{"compound": "cubic BAs", "space_group": "F-43m", "method": "HSE", "remark": "of the electrons alone, at long wavelengths", "refractive index": 2.98, "birefringence": 0.000, "lab value": "refractive index = 3.29 (zincblende, 298 K)"}
{"compound": "B2 TiCo", "method": "B3LYP", "lattice constant a [Å]": 3.030, "lab value": "a = 2.991 Å"}
{"compound": "rock-salt LaN", "space_group": "Fm-3m", "method": "AM05", "longitudinal speed of sound [km/s]": 5.58, "transverse speed of sound [km/s]": 3.13, "Debye temperature [K]": 394, "lab value": "Debye temperature = 300 K (B1, calorimetric, computed per mole of metal atoms only, low-temperature specific heat)"}
{"compound": "beta-Cs2SO4", "method": "HSEsol", "remark": "the highest of several in any direction", "LO phonon at Γ [cm⁻¹]": 1198}
{"compound": "GdRh2Si2", "space_group": "I4/mmm", "method": "vdW-DF3-opt2", "formation energy [eV/atom]": -1.10}
{"compound": "Ca3WO6", "space_group": "P21/c", "method": "r2SCAN+rVV10", "lattice constant a [Å]": 5.508, "lattice constant b [Å]": 5.799, "lattice constant c [Å]": 9.651, "cell angle β [degrees]": 124.46, "lab value": "a = 5.546, b = 5.809 Å (powder X-ray diffraction, on the paper's own axes)"}
{"compound": "BaLa2ZnO5", "space_group": "I4/mcm", "method": "PBE+D3", "remark": "of the electrons alone, at long wavelengths", "refractive index": 2.20, "birefringence": 0.0273}
{"compound": "D03 Mn3Si", "method": "HSE", "volume [Å³/atom]": 14.8, "lab value": "volume = 11.67 Å³/atom (diffraction)"}
{"compound": "NaOsO3", "space_group": "Pnma", "method": "GGA-PBEsol", "lattice constant a [Å]": 5.364, "lattice constant b [Å]": 7.544, "lattice constant c [Å]": 5.312, "lab value": "a = 5.384, b = 7.58, c = 5.328 Å (synchrotron powder XRD, on the paper's own axes)"}
{"compound": "Nb4AlC3 MAX phase", "method": "AM05", "bulk modulus [GPa]": 231}
{"compound": "Eu2O2(SO4)", "space_group": "C2/c", "method": "optB86b-vdW", "volume [Å³/atom]": 12.5, "lab value": "volume = 12.36 Å³/atom (diffraction)"}
{"compound": "HgCl2", "space_group": "Pnma", "method": "MS2", "lattice constant a [Å]": 13.014, "lattice constant b [Å]": 6.144, "lattice constant c [Å]": 4.345, "lab value": "a = 12.735, b = 5.963, c = 4.325 Å (diffraction, on the paper's own axes)"}
{"compound": "cubic Laves phase HoIr2", "method": "vdW-DF2", "formation energy [eV/atom]": -0.90}
{"compound": "Fe3Al", "space_group": "Fm-3m", "method": "BEEF-vdW", "formation energy [eV/atom]": -0.19, "lab value": "formation enthalpy = -78 kJ/mol (assessed experimental data)"}
{"compound": "D022 VAl3", "method": "SCAN", "remark": "in its own antiferromagnetic order", "magnetic moment [μB/atom]": 0.00}
{"compound": "ZrSeS", "space_group": "P3m1", "method": "rev-vdW-DF2", "lattice constant a [Å]": 3.712, "lattice constant c [Å]": 5.991}